Ge in Ia-3, No. 206 by revPBE -> volume per atom 23 A^3/atom [experiment: Ge (Fd-3m): volume 22.64 Å³/atom (298 K, diffraction)]
AlIn2P2Sb in Imm2, No. 44, +1.5% (100) biaxial strain, out-of-plane dimension fixed by PET-OMAD-S (machine-learned potential) -> lowest optical phonon frequency at Γ (imaginary shown as negative) 55.28 cm⁻¹
NbGaCs4Br12 in R-3m, No. 166, fixed Cs4InNbBr12 cell by PBE -> average distance from each atom to its closest neighbor 2.810 Å, average of the 6 shortest interatomic distances from the Ga site 2.600 Å
cobalt blue (Al2CoO4), -3.6% strain along the [110] axis, no transverse cell relaxation by LDA -> average distance from each atom to its closest neighbor 1.878 Å, minimum first-shell coordination distance d_min of O 1.865 Å, distance from O to its farthest first-shell neighbor 1.898 Å
Sn2LuCsO6 in Amm2, No. 38, at p = 1.5 GPa by revTPSS -> volume per atom 13 A^3/atom
Al2Zr2O7 in C2/m by r2SCAN (remark: doubtful) -> cell length a 7.569 Å, cell length b 7.301 Å, lattice constant c 5.233 Å, ∠(a, c) of the conventional cell 107.5 °, average of the 7 shortest interatomic distances from the Zr site 2.235 Å
PtCoRuSi6 in Imm2, No. 44, (100) plane strained biaxially by +0.5% by PBE -> volume per atom 15 A^3/atom
WMoS2Se2 in P-6m2, at 2 GPa by SevenNet-l3i5+D3(BJ) (machine-learned potential) (remark: without LO-TO splitting) -> highest phonon wavenumber at q = 0 (without LO–TO splitting) 453 cm⁻¹
rock-salt MgS in Fm-3m, No. 225, (111) plane strained biaxially by +2.25% by TASK -> electron effective mass 0.39 m0
Ga3AlP4 in Amm2, +1% biaxial strain in the (001) plane by PBE -> computed electronic band gap 1.5 eV
B2 FeCo by PBEsol -> volume per atom 11 A^3/atom [experiment: volume 11.66 Å³/atom (diffraction)]
MgZnSe2 in R3m by MACE-MPA-0 (machine-learned potential) -> bulk elastic modulus 51 GPa
RuCoAl2 in P4/mmm, +2% uniaxial strain along [110] by PBEsol -> D(E) averaged from about 0.2 eV below to about 0.2 eV above EF 0.605 states/eV per atom, mean Fermi speed 3.984 10⁵ m/s, strain-induced change in total energy 3.622 meV atom⁻¹, applied uniaxial stress (σ > 0 for tension) 4.703 GPa
Pd4GeSi3 in Pm by PBE -> D(E) averaged from about 0.2 eV below to about 0.2 eV above EF 0.296 states/eV per atom
B2CS in R3m, at 4.5 GPa by r2SCAN -> electron effective mass 0.38 m0
PbGeC2 in P-4m2, -1% uniaxial strain along [110] by PET-OMat-S (machine-learned potential) -> volume per atom 15 A^3/atom
rutile GeO2 by LDA -> computed electronic band gap 1.7 eV [experiment: band gap 4.68 eV (rutile, 10 K, optical absorption)]
CrCaO4 in I41/amd, No. 141, (001) plane strained biaxially by -1.5% by PBE -> strain perpendicular to the (001) plane 0.857 %
Ir2RhNiAl4 in P4mm, +1.5% biaxial strain in the (001) plane by SevenNet-0 (machine-learned potential) -> volume per atom 13 A^3/atom
KHAs2O6 in P21/c, No. 14, (100) plane strained biaxially by +1.2% by PBE -> volume per atom 14 A^3/atom [experiment: unstrained KHAs2O6 (P21/c): volume 13.29 Å³/atom (293 K, diffraction)]
Ti2Se3Te in P-3m1 by rSCAN -> D(E) averaged from about 0.4 eV below to about 0.4 eV above EF 0.347 states/eV per atom
Bi4Cu3Mg3 in P-43m, No. 215 by LDA -> D(E) averaged from about 0.2 eV below to about 0.2 eV above EF 0.412 states/eV per atom
Cu9Ni in P-6m2, No. 187, -1% axial strain in the [11-20] direction by EAM (force field) -> volume per atom 12 A^3/atom
ScGa2AlN4 in P-42m by GW (G₀W₀@PBE) -> computed electronic band gap 3.7 eV